Calculated properties

DFT (r2SCAN) run on PbBi (No. 12), +0.8% (001) biaxial strain (remark: doubtful: it relaxed to a cell whose proportions differ from the given one's by over 8%) finished: mean atomic volume = 34 Å³ per atom
PBEsol+D3(BJ) run on Cs₂SnCdCl₆ (No. 123) (remark: doubtful: the gap is so narrow that the bands may be crossed or inverted) finished: calculated direct band gap = 1.222 eV
PET-OMat-S (machine-learned potential) run on Nb2AlC MAX phase (P63/mmc), -2% biaxial strain in the (11-20) plane finished: mean atomic volume = 14 Å³ per atom
DFT (r2SCAN) run on Al7P3As2Sb2 (R3m), -4.5% biaxial strain in the (0001) plane, other dimensions held finished: mean NN distance = 2.376 angstrom, shortest P–X distance (X in the first shell) = 2.324 angstrom, longest center-to-vertex distance in the P coordination polyhedron = 2.354 angstrom
DFT-PBE run on Pd finished: near-Fermi-level density of states (DOS, window half-width ≈ 0.2 eV) = 2.240 states/eV per atom, average electron speed at the Fermi level = 2.810 10⁵ m/s
optB88-vdW run on MoAl₃ (No. 139) (remark: without LO-TO splitting) finished: top zone-centre optical mode = 359 cm⁻¹
PW91 run on TiVO₄ (No. 7), +3% equibiaxial strain in (010), other strain components zero finished: magnetic moment = 0.2 Bohr magnetons per atom
LAK run on SbAsN₂, freestanding sheet, ε_biax = +0.75% in plane finished: CBM depth below vacuum = 2.8 eV
DFT-PBE run on GaP finished: VRH shear modulus G = 50.77 GPa, Young's modulus (Voigt–Reuss–Hill average) = 124.7 GPa, C11 = 124.7 GPa, C12 = 52.47 GPa, C44 = 63.76 GPa; vs observed: shear modulus 55.3 GPa (isotropic average of measured elastic constants), Young's modulus 142 GPa, C11 140.5 GPa (zinc blende, 300 K), C12 62.03 GPa, C44 70.33 GPa (single crystal, 300 K)
DFT (r2SCAN) run on Lu2CuGa8 (P4/mmm) finished: unit-cell parameter a = 4.255 angstrom, cell parameter along the c axis = 10.67 angstrom, mass per unit volume = 8.350 g/cm3, mean NN distance = 2.720 angstrom
PBE+U run on CaCuOSe (No. 47), keeping the CaCuOS lattice finished: average electron speed at the Fermi level = 5.552 10⁵ m/s
DFT-PBEsol run on yellow-phase CsPbI₃, +3.6% shear, axes [001] and [010] finished: calculated direct band gap = 2.425 eV